Pb2Hg4SSe5 (P3m1)
functional: r²SCAN
volume per atom: 32 Å³/atom

AgBi2S3Cl (P2_1/m, monoclinic), (001) biaxial strain, ε = -1%
functional: PBE0@PBE
calculated lowest direct band-gap energy E_dir: 2.730 eV

LaCuO3 (Ama2, orthorhombic)
functional: SevenNet-l3i5 (machine-learned potential)
heat of formation: -2.0 eV atom⁻¹

TlPtPO6 (P312, trigonal)
functional: r²SCAN
volume per atom: 11 Å³/atom

Sr2Nb2O7 (Cmc2_1, orthorhombic), (001) biaxial strain, ε = -3%
functional: r²SCAN
volume per atom: 14 Å³/atom
measured: unstrained Sr2Nb2O7 (Cmc21): volume 13.58 Å³/atom (diffraction)

Zn3HfSe2Br6 (P2_1/c, monoclinic)
functional: WC
calculated VBM–CBM gap: 2.2 eV

In3Al4P4Sb3 (R3m, rhombohedral)
functional: MACE-MPA-0 (machine-learned potential)
c44: 15.06 GPa
ν_H: 0.356
empirical-model Hv: 2.938 GPa
polycrystalline P-wave velocity: 4.524 km/s
polycrystalline transverse sound velocity: 2.138 km/s
Debye temperature from elastic constants: 241.0 K

NbCr3Al2C2 (P3m1, trigonal)
functional: HSE
heat of formation: 0.1 eV atom⁻¹